monoclinic TiTaNbSi6 (#3) / SevenNet-l3i5 (machine-learned potential) (remark: without LO-TO splitting) / top zone-centre optical mode 396 1/cm
hexagonal close-packed V / SevenNet-l3i5 (machine-learned potential) / mean atomic volume 13.9 A^3/atom; vs observed: V (Im-3m): volume = 13.86 Å³/atom (diffraction)
tetragonal LaCrO2S (#123) / RPBE (remark: not the ground state) / magnetic moment per atom 0.60 μB per atom
tetragonal ordered Ga0.5Al0.5P (#115) / PET-OMAD-S+D3(BJ) (machine-learned potential) / G_VRH 43.58 GPa / VRH Young's modulus 111.8 GPa / C11 154.1 GPa / C12 36.96 GPa / C13 66.67 GPa / C33 124.4 GPa
tetragonal HfGeO4 (#115), on the lattice of HfZrO4 / GW (G0W0 from PBE) / computed electronic band gap 0.90 eV
Al3P2As (P3m1), on the lattice of Ga3P2As / GGA-PBEsol / static dielectric constant κ 10.8
orthorhombic LiPd4Au2Cd (#47) / PET-OMat-S (machine-learned potential) / mean atomic volume 16.2 A^3/atom
monoclinic ordered Mg0.25Zn0.75O (#9) / GGA-PBEsol / ΔE vs. Pc order 0.132 meV/atom
Tm4MgHgS8 (F-43m), on the lattice of Tm4CdHgS8 / DFT-LDA / magnetic moment per atom 0.54 μB per atom
rock-salt YSb (#225) / r2SCAN+rVV10 / density of states N(E) averaged over approximately EF ± 0.2 eV 0.114 states/eV per atom / G_VRH 40.71 GPa / VRH Young's modulus 101.1 GPa / C11 158.2 GPa / C12 18.88 GPa / C44 27.98 GPa
Pt6AgIn (P4/mmm), +1% biaxial strain in the (110) plane / r²SCAN / perpendicular strain ε⊥ along the (110) normal -1.088 %
rhombohedral BaTiO3 / HSE03 / computed electronic band gap 3.78 eV; vs observed: BaTiO3 (P4mm): band gap = 3.3 eV
NbWSe4, sheet, +1.5% biaxial strain in its plane / GGA-PBEsol / work function 5.44 eV
monoclinic Pb3Sn2TiO9 (#6), +1.6% biaxial strain in the (001) plane / AM05 / computed lowest direct bandgap 1.522 eV
C15 MgZn2 (Fd-3m), started as R32 / MACE-MPA-0 (machine-learned potential) / total energy with respect to the P63/mmc structure 10.30 meV/atom
trigonal ScGe2SbTe5 (#156), -2.4% biaxial strain in the (0001) plane, other dimensions held / B3LYP (remark: doubtful: the step to a band edge, which was taken from another method's bands, may not hold here) / computed lowest direct bandgap 1.065 eV
monoclinic PbZn2N2 (#10) / r²SCAN / ⟨dNN⟩ (Pb site, 16-fold coordination) 3.067 Å
hexagonal ordered Na0.5Li0.5S (#194), +3% biaxial strain in the (0001) plane / WC / computed electronic band gap 1.06 eV
tetragonal ordered Hf0.75Ti0.25N (#139), +1.2% biaxial strain in the (001) plane / GGA-PBE / lattice parameter a 4.536 Å / unit-cell edge length c 8.907 Å / theoretical density 11.59 g/cm3 / mean nearest-neighbour distance 2.226 Å / shortest N–X distance (X in the first shell) 2.222 Å / d_max from N to its first coordination shell 2.268 Å
wurtzite ZnO (P63mc), +3% biaxial strain in the (0001) plane, other dimensions held / BLYP / ΔE vs. the undeformed cell 17.40 meV/atom / avg. in-plane stress (+ = tension) 7.411 GPa
cubic MoO2 (#225) / GGA-PBEsol / computed electronic band gap 0.37 eV
monoclinic ordered TiNiGe0.5Si1.5 (#6), +2% uniaxial strain along [100] / GGA-PBE / d_max from Ni to its first coordination shell 2.512 Å / average strain perpendicular to the loading direction -0.722 %
hexagonal CuFeP (#189), at 4 GPa / GGA-PBE / density of states N(E) averaged over approximately EF ± 0.2 eV 0.524 states/eV per atom / spin polarization near the Fermi level 7.94 % / max. atomic spin moment ms 1.855 μB
cubic Li3SbS4 (#215) / MACE-MPA-0+D3(BJ) (machine-learned potential) / formation enthalpy -0.80 eV per atom
orthorhombic ordered AgScTe0.5Se1.5 (#42) / r²SCAN / Debye characteristic temperature from elastic data 143.4 K
trigonal ScInTe3 (#156) / PBE+D3(BJ) (remark: doubtful: the gap is so narrow that the bands may be inverted) / average electron effective mass 0.44 m_0
CuPt-ordered InGaSb2 (R3m), -2.4% biaxial strain in the (0001) plane / GGA-PBEsol / ΔE vs. the undeformed cell 11.82 meV/atom / avg. in-plane stress (+ = tension) -2.540 GPa
rhombohedral ordered In0.5Al0.5Sb0.25As0.75 (#160) / PET-OMat-S (machine-learned potential) / lowest optical phonon frequency at Γ (imaginary shown as negative) 31.82 1/cm
CdZn5SeTe5 (P3m1), +1.6% biaxial strain in the (11-20) plane / GGA-PBEsol (remark: doubtful: the gap is so narrow that the bands may be inverted) / hole effective mass mh* harmonically averaged over directions 0.212 m_0
hexagonal K3P (#194), +3.6% shear strain between [1-100] and [0001] / GGA-PBE / computed lowest direct bandgap 0.320 eV
Ga2Se2Te, sheet / DFT-LDA (remark: doubtful) / work function 5.52 eV
rhombohedral TaSiGe2 (#160) / LAK (remark: doubtful: it includes the strain energy of another functional's geometry) / formation enthalpy 0.64 eV per atom